DFT results

Hg3Zn3SeTe5 (Pm, no. 6), neutral Hg-on-Zn antisite defect (HgZn) (site 2 of 3), 24-atom cell, from the pure elements
functional: DFT-HSE06
remark: doubtful: it includes the strain energy of another functional's geometry
defect formation energy: 0.8 eV

Mg9LaRh3 (P-1, no. 2), neutral Rh-on-Mg antisite defect (RhMg) (next to 8 Mg and 2 Rh), 26-atom cell, from the pure elements
functional: DFT-r2SCAN
defect formation energy: -0.8 eV

Zr2TiGa2(100) surface (P4/mbm, no. 127), 10.5 Å film
functional: DFT-r2SCAN
magnetization M: 0.5 μB per atom

SrPdNiZn (R3m, no. 160), neutral Pd-on-Ni antisite defect (PdNi), 32-atom cell
functional: DFT-HSE06
near-Fermi-level density of states (DOS, window half-width ≈ 0.4 eV): 0.321 states/eV per atom

Ca3YZr2N6(010) surface (C2/m, no. 12), 10.0 Å film
functional: DFT-HSE06
remark: doubtful: it includes the strain energy of another functional's geometry
specific surface energy: 2.0 J/m^2

Zr2CuAg3Si4 (C222)
functional: DFT-PBEsol
remark: doubtful: it relaxed to a cell whose proportions differ from the given one's by over 8%
formation energy from the elements: -0.3 eV atom⁻¹

CsKSiH6 (F-43m, no. 216), neutral H self-interstitial (H_i), 72-atom cell
functional: DFT-HSE06
calculated widest band gap in the vicinity of the Fermi level: 2.300 eV
calculated HOMO-LUMO gap: 0.681 eV
total magnetic moment per cell: 1 μB
largest atomic spin magnetic moment: 0.096 μB

La3BiSe2(10-10) surface (P-3m1, no. 164), 11.4 Å film
functional: SCAN+rVV10
remark: doubtful: it includes the strain energy of another functional's geometry
specific surface energy: 1.1 J/m^2

Th3ZrN4I4 (I4mm, no. 107)
functional: rev-vdW-DF2
remark: doubtful: the cell and its end members may not have kept one structure
mixing energy relative to ThNI and ZrNI in the P4/nmm structure: 12.94 meV/atom

UIr2Si2 (I4/mmm)
functional: DFT-HSE06
near-Fermi-level density of states (DOS, window half-width ≈ 0.4 eV): 0.237 states/eV per atom
largest atomic spin magnetic moment: 2.177 μB
observed: UIr2Si2 (P4/nmm): ordered moment 0.1 μB (for U, neutron diffraction)

RuIr2Cu2Al4 (I-4m2, no. 119)
functional: DFT-r2SCAN
volume: 16 A^3/atom

La2Sc3(11-20) surface (R-3m, no. 166), 5.1 Å film
functional: DFT-PBEsol
near-Fermi-level density of states (DOS, window half-width ≈ 0.2 eV): 1.830 states/eV per atom